According to GGA-PBEsol, orthorhombic Zr3HfC2N2 (Pmm2, #25) (2:2 superlattice) has a near-Fermi-level density of states (DOS, window half-width ≈ 0.4 eV) of 0.204 states/eV per atom. According to HSE, a two-dimensional crystal of gallium monoselenide (two monolayers stacked with a 180° twist, selenium over hollow sites) has a computed electronic band gap of 2.46 eV. According to GGA-PBE, orthorhombic BiSrBa3Sb (Pmmm, #47) (2:2 superlattice) has an E_form of -0.83 eV per atom. According to HSE06@PBE, monoclinic Mg3CdS4 (Cm, #8) has a computed electronic band gap of 3.63 eV. At the SCAN level, hexagonal BaAsP (P6/mmm, #191) (1:1 superlattice) (remark: doubtful: it includes the strain energy of another functional's geometry) shows an E_form of -0.79 eV per atom. At the r2SCAN+D3(BJ) level, a two-dimensional crystal of tantalum disulphide shows an E_form of -1.15 eV per atom. At the MACE-MPA-0 (machine-learned potential) level, tetragonal NiCuPt4Fe2 (P4/mmm, #123) (1:1 superlattice) (remark: not the ground state) shows an E_form of -0.20 eV per atom. According to r2SCAN+D3(BJ), 1T-SnSSe (remark: doubtful: it includes the strain energy of another functional's geometry) has an E_form of -0.49 eV per atom. According to GGA-PBEsol, wurtzite aluminium arsenide (P6_3mc, #186) has an atomic volume of 23.0 A^3/atom. As measured, AlAs (F-43m) has a volume of 22.67 Å³/atom (diffraction). At the GGA-PBE level, A-gadolinium sesquioxide shows a reciprocal of the direction-averaged inverse hole effective mass of 1.036 m_e and a maximum local spin moment of 6.775 μ_B. At the LDA level, a two-dimensional crystal of TiZrBr2 (remark: doubtful: it includes the strain energy of another functional's geometry) shows an E_form of -1.10 eV per atom. According to revPBE, monoclinic Si3GeSn2 (Cm, #8) has an E_form of 0.12 eV per atom. At the GGA-PBE level, Cs2LiBi (Cmcm) shows a density of 4.249 g/cm^3, an average distance from each atom to its closest neighbor of 3.394 angstrom, a unit-cell edge length a of 11.96 angstrom, a cell parameter along the b axis of 9.059 angstrom, a cell length c of 6.950 angstrom and an average distance between Li and its 2 nearest neighbours of 2.778 angstrom. At the LDA (VWN) level, a two-dimensional crystal of vanadium(IV) telluride (two monolayers in the same orientation, tellurium above vanadium) shows a computed electronic band gap of 0.00 eV. According to rev-vdW-DF2, a two-dimensional crystal of BiSnSbTe4 (bilayer, parallel stacking, Te above subsurface Te) (remark: doubtful) has an interlayer binding energy E_b of the two sheets of 0.339 J/m². At the GGA-PBE level, Ru (Fm-3m) shows a density of 12.15 g/cm^3, an average distance from each atom to its closest neighbor of 2.693 angstrom, a unit-cell edge length a of 3.809 angstrom and an average distance between Ru and its 12 nearest neighbours of 2.693 angstrom. When Ru (P63/mmc) is measured, the density is 12.2 g/cm³ (at STP). According to GGA-PBE, cubic Nb6InMg (Pm-3, #200) (1:1 superlattice) (remark: doubtful: the average over energy may be far from the value at the Fermi level itself, and can even change the other way) has a near-Fermi-level density of states (DOS, window half-width ≈ 0.4 eV) of 1.345 states/eV per atom. At the HSE06@PBE level, AgYF4 (R-3m) shows a computed electronic band gap of 4.28 eV. At the r2SCAN+D3(BJ) level, a sheet of Bi2S3 shows an electron affinity (EA) of 5.19 eV. According to r²SCAN, cubic elemental chromium (Im-3m, #229) has an atomic volume of 11.2 A^3/atom. Experiment gives it a volume of 11.99 Å³/atom (diffraction). According to GGA-PBEsol, trigonal lanthanum yttriate (P3m1, #156) (1:1 superlattice) has a CBM effective mass of 0.97 m_e. According to rev-vdW-DF2, SnPtSe2S2 (P21/m) (2 + 2 superlattice) has an atomic volume of 22.5 A^3/atom. According to HSE06@PBE, a two-dimensional crystal of platinum disulphide (2L, parallel orientation, S eclipsing S) has an IP of 6.60 eV. At the GGA-PBEsol level, trigonal V4C2AsP (P-3m1, #164) (2:2 superlattice) shows a near-Fermi-level density of states (DOS, window half-width ≈ 0.4 eV) of 0.524 states/eV per atom. At the HSE06@PBE level, a two-dimensional crystal of GaInSeTe (180°-twisted bilayer, Se-on-In stacking) (remark: doubtful) shows an IP of 5.11 eV. At the SCAN level, orthorhombic BiAlTi2 (Pmma, #51) shows a near-Fermi-level density of states (DOS, window half-width ≈ 0.4 eV) of 0.738 states/eV per atom. According to PBE+D3(BJ), a two-dimensional crystal of InAuSe2 (remark: doubtful: the k-mesh, or the interpolation on it, may be too coarse) has an electron affinity (EA) of 4.44 eV. According to LDA, orthorhombic Ti2PbBaO6 (Pmm2, #25) (1:1 superlattice) has a computed electronic band gap of 1.81 eV. According to LDA, a two-dimensional crystal of SnSb2Te4 has an IP of 5.26 eV. At the PBE+D3(BJ) level, a sheet of WS2 (two layers, parallel, S over W) (remark: doubtful) shows an IP of 5.28 eV. At the GGA-PBE level, CoCuAl (P3m1) shows a unit-cell edge length a of 2.664 angstrom, a cell length c of 6.093 angstrom, a density of 6.629 g/cm^3, an average distance from each atom to its closest neighbor of 2.498 angstrom and an average distance between Al and its 12 nearest neighbours of 2.601 angstrom. According to MACE-MPA-0 (machine-learned potential), orthorhombic Co2NiMnY2 (Pmma, #51) (1:1 superlattice) has a modulus of rigidity (Hill average) of 36.09 GPa, a Young's modulus (Voigt–Reuss–Hill average) of 96.62 GPa, a Poisson's ratio (Voigt–Reuss–Hill average) of 0.338, a longitudinal wave velocity of the polycrystalline aggregate of 4.543 km/s, a speed of sound (shear waves, polycrystal) of 2.245 km/s and a Debye temperature (elastic) of 298.9 K.